| formula | space group | functional | cell volume per atom [Å³ per atom] | observed |
|---|---|---|---|---|
| cubic Ca8N5 | F-43m | r2SCAN | 20.4 | - |
| cubic Fr2CoCl6 | Fm-3m | r²SCAN+U+rVV10 | 29.9 | - |
| Na3As-type Na3Sb | - | revTPSS | 29.7 | volume 29.48 Å³/atom (diffraction) |
| monoclinic LaYC | C2/m | r²SCAN+rVV10 | 25.3 | - |
| orthorhombic CaYB | Cmcm | r2SCAN | 25.1 | - |
| YNb6Cl18 | R-3 | r²SCAN+rVV10 | 25.0 | - |
| monoclinic Y2GaGe | P21/m | r2SCAN | 23.2 | - |
| Tl2PuS2Cl2 | Cmcm | r²SCAN+rVV10 | 28.6 | - |
| monoclinic BaTaNiS3 | P21/m | r2SCAN | 19.6 | - |
| Ba3Ag2 | R-3 | r2SCAN | 41.2 | - |
| orthorhombic CsPu3O9 | Cmmm | r2SCAN | 17.5 | - |
| CoFeTe4 | P21/c | r2SCAN | 22.3 | - |